First-principles data

Within r2SCAN+U, FeO4V (C2, no. 5) is found to have a mean atomic volume of 11.4 A^3/atom. Experimentally, FeO4V (Cmcm) has a volume of 11.86 Å³/atom (diffraction).

Lu3S4 (Pm-3m, no. 221) was studied in DFT (PBE), where its mean atomic volume equals 22.0 A^3/atom.

Cu5La4Sb8 (P4mm, no. 99) was studied in r2SCAN meta-GGA, where its mean atomic volume equals 24.2 A^3/atom.

Within r2SCAN meta-GGA, LiNi3O4 (I4/mmm) is found to have a mean atomic volume of 8.6 A^3/atom.

CaCd2La (Fm-3m, no. 225) was studied in r2SCAN meta-GGA, where its mean atomic volume equals 29.1 A^3/atom.

Within r2SCAN+rVV10, Ni7Te3 (I4/mmm) is found to have a mean atomic volume of 14.4 A^3/atom.

C4FTl (P1, no. 1) was studied in r2SCAN+rVV10, where its mean atomic volume equals 14.0 A^3/atom.

CsRb3Cl4 (Im-3m) was studied in PBE0, where its mean atomic volume equals 32.6 A^3/atom.

Within r2SCAN meta-GGA, GeNaP (P63mc, no. 186) is found to have a mean atomic volume of 21.6 A^3/atom.

CdI2-type MnO2 was studied in r2SCAN+rVV10, where its mean atomic volume equals 10.4 A^3/atom. When MnO2 (P42/mnm) is measured, the volume is 9.21 Å³/atom (diffraction).

V3Fe (Pm-3n) (no spin) was studied in r2SCAN meta-GGA, where its mean atomic volume equals 12.3 A^3/atom.

Ge2LaNi2 (I4/mmm, no. 139) was studied in r2SCAN+rVV10, where its mean atomic volume equals 17.1 A^3/atom.